Crystal	Space group	experimental value	Functional	Result
CsLu7S11	Cmce	a = 15.228, b = 13.357, c = 18.777 Å (293 K, diffraction, on the paper's own axes)	GGA-PBEsol	lattice constant a 15.053 Å; lattice constant b 13.209 Å; lattice constant c 18.581 Å
Mo5Ge3	P63/mcm	-	r²SCAN	volume 15.2 Å³ per atom